crystal, space group, system, theory, remark, result, experimental value
zinc-blende InSb, F-43m, "Fe substituting for In, 1 in 16", r2SCAN meta-GGA, -, lattice constant a 6.522 Å; mean distance from the doped site to its 4 nearest neighbours 2.643 Å; change in volume per atom -1.732 %, -
yttrium orthoaluminate, "Imma, #74", -, DFT (PBEsol), -, lattice constant a 5.197 Å; lattice constant b 7.416 Å; lattice constant c 5.240 Å, -
InAl₃C₃, "P6̄m2, #187", -, DFT-LDA, -, lattice constant a 3.376 Å; lattice constant c 9.359 Å, -
rock-salt nickel oxide, -, -, DFT (PBEsol), not the ground state, lattice constant a 4.097 Å, "a = 4.17 Å (cubic, 273 K)"
Pb₆S₅Se, "P3̄m1, #164", -, DFT (PBEsol), -, lattice constant a 4.195 Å; lattice constant c 20.57 Å, -
matlockite-type bismuth oxychloride, -, -, PBE+D3(BJ), -, lattice constant a 3.907 Å; lattice constant c 7.328 Å; density 7.730 g/cm³; mean distance to the nearest neighbour 2.576 Å; mean spacing of the layers 7.329 Å, "a = 3.891, c = 7.369 Å (PbFCl type, 299 K), density 7.5 g/cm³ (bismoclite)"
CoMn, "R3̄m, #166", -, DFT (PBEsol), doubtful, lattice constant a 2.422 Å; lattice constant c 12.00 Å; density 9.304 g/cm³; mean distance to the nearest neighbour 2.422 Å; shortest distance between two atoms 2.422 Å, -
corundum-type indium oxide, -, "Zr-on-In substitution (Zr_In), 1 in 12", DFT (PBEsol), -, lattice constant a 5.538 Å; lattice constant c 14.61 Å; mean distance from the doped site to its 6 nearest neighbours 2.126 Å; change in volume per atom 1.163 %, -
Pb₆SSe₃Te₂, "P3m1, #156", "Sb-on-Pb substitution (Sb_Pb) (site 6 of 6), 1 in 18", r2SCAN meta-GGA, -, lattice constant a 4.412 Å; mean distance from the doped site to its 6 nearest neighbours 2.973 Å; change in volume per atom -0.126 %, -
HfSn₂GeO₈, "Immm, #71", "Al-on-Sn substitution (Al_Sn), 1 in 4", r2SCAN meta-GGA, -, lattice constant a 6.187 Å; lattice constant b 6.584 Å; lattice constant c 6.604 Å; mean distance from the doped site to its 6 nearest neighbours 1.957 Å; change in volume per atom -2.874 %, -
TaNbC₂, "P6̄m2, #187", -, DFT-LDA, -, lattice constant a 3.008 Å; lattice constant c 5.682 Å; density 11.11 g/cm³; mean distance to the nearest neighbour 2.241 Å; shortest distance between two atoms 2.238 Å, -
TiNbB₂, "Amm2, #38", "Ta-on-Ti substitution (Ta_Ti), 1 in 7", r2SCAN meta-GGA, -, lattice constant a 3.105 Å; lattice constant b 3.284 Å; lattice constant c 8.663 Å; mean distance from the doped site to its 7 nearest neighbours 2.422 Å; change in volume per atom 0.421 %, -
Al₆P₂AsSb₃, "Pmm2, #25", -, r2SCAN meta-GGA, -, lattice constant a 4.146 Å; lattice constant b 4.146 Å; lattice constant c 17.54 Å, -
SnGe2, P-3m1, "Sb substituting for Sn, 1 in 8", DFT (PBE), -, lattice constant a 4.290 Å; lattice constant c 10.65 Å; mean distance from the doped site to its 4 nearest neighbours 2.794 Å; change in volume per atom 0.766 %, -
Hf₄Ti₃N₇, "R3̄m, #166", "P-on-N substitution (P_N) (site 3 of 4), 4.76% P", r2SCAN meta-GGA, -, lattice constant a 3.156 Å; lattice constant c 53.70 Å; mean distance from the doped site to its 6 nearest neighbours 2.414 Å; change in volume per atom 2.716 %, -
Pb₃ZrTi₂O₉, "Pm, #6", "In-on-Ti substitution (In_Ti) (6-fold site), 1 in 4", DFT (PBEsol), -, lattice constant a 5.890 Å; lattice constant b 3.965 Å; lattice constant c 9.020 Å; mean distance from the doped site to its 6 nearest neighbours 2.157 Å; change in volume per atom 3.759 %, -
Cd2AsCl, P3m1, under -1.2% of biaxial strain in the (0001) plane (on the ordered crystal's own axes), DFT (PBE), -, lattice constant a 4.454 Å; lattice constant c 7.170 Å, -
In₂Ga₅P₅As₂, "R3m, #160", "Se-on-As substitution (Se_As) (site 2 of 2), 16.7% Se", DFT (PBE), -, lattice constant a 4.052 Å; lattice constant c 69.45 Å; mean distance from the doped site to its 4 nearest neighbours 2.591 Å; change in volume per atom 1.075 %, -
SrF2, Pnma, -, DFT (PBEsol), -, lattice constant a 6.259 Å; lattice constant b 3.770 Å; lattice constant c 7.392 Å; density 4.784 g/cm³; mean distance to the nearest neighbour 2.452 Å; shortest distance between two atoms 2.423 Å, SrF2 (Fm-3m): density 4.24 g/cm³ (293 K)
CaGa₂P₂, "P6₃/mmc, #194", -, DFT (PBE), -, lattice constant a 3.871 Å; lattice constant c 16.54 Å, "a = 3.824, c = 16.393 Å (hexagonal, single crystal, 200 K)"
Cd3CoS4, Amm2, -, DFT (PBE), -, lattice constant a 4.064 Å; lattice constant b 8.167 Å; lattice constant c 11.56 Å; density 4.537 g/cm³; mean distance to the nearest neighbour 2.426 Å; mean distance from S to its 4 nearest neighbours 2.502 Å, -
hexagonal InGaO₃, "P6₃/mmc, #194", "Zn-on-In substitution (Zn_In), 1 in 6", DFT-LDA, -, lattice constant a 3.281 Å; lattice constant c 11.90 Å; mean distance from the doped site to its 6 nearest neighbours 2.085 Å; change in volume per atom -1.526 %, -
luzonite-type InGa₃P₄, -, "Si-on-P substitution (Si_P), 25% Si", DFT (PBE), -, lattice constant a 5.654 Å; mean distance from the doped site to its 4 nearest neighbours 2.459 Å; change in volume per atom 1.960 %, -
Ge2Si3C3Sn2, P3m1, -, DFT (PBEsol), -, lattice constant a 3.588 Å; lattice constant c 14.89 Å, -
OsAgS3, R3c, "W substituting for Os, 1 in 6", DFT (PBE), -, lattice constant a 6.326 Å; lattice constant c 15.91 Å; mean distance from the doped site to its 6 nearest neighbours 2.430 Å; change in volume per atom 0.998 %, -
TiTaTe₄, "P3̄m1, #164", -, rev-vdW-DF2, -, lattice constant a 3.712 Å; lattice constant c 13.36 Å, -
FeB-type TiSi, Pnma, "Ge substituting for Si, 12.5% Ge", DFT (PBE), -, lattice constant a 6.558 Å; lattice constant b 3.666 Å; lattice constant c 5.026 Å; mean distance from the doped site to its 9 nearest neighbours 2.623 Å; change in volume per atom 1.040 %, -
6H-SiC, P63mc, "B substituting for C (site 2 of 3), 1 in 24", DFT (PBEsol), -, lattice constant a 3.085 Å; lattice constant c 15.20 Å; mean distance from the doped site to its 4 nearest neighbours 1.946 Å; change in volume per atom 0.905 %, -
lithium orthotitanate, "Cmcm, #63", "vanadium-on-Ti substitution, 1 in 4", DFT (PBE), -, lattice constant a 7.977 Å; lattice constant b 7.395 Å; lattice constant c 6.177 Å; mean distance from the doped site to its 4 nearest neighbours 1.815 Å; change in volume per atom -0.481 %, -
Hf₂TiVN₄, "Cmmm, #65", -, DFT (PBEsol), -, lattice constant a 6.152 Å; lattice constant b 8.695 Å; lattice constant c 3.085 Å, -
Ga₃Al₃N₄As₂, "P1, #1", "C-on-N substitution (C_N) (site 3 of 4), 1 in 8", DFT (PBE), -, lattice constant a 3.337 Å; lattice constant b 5.750 Å; lattice constant c 9.277 Å; mean distance from the doped site to its 4 nearest neighbours 1.989 Å; change in volume per atom 0.058 %, -
2H-ScCuO₂, -, -, DFT (PBE), -, lattice constant a 3.249 Å; lattice constant c 11.46 Å, "a = 3.218, c = 11.405 Å (250 K, diffraction)"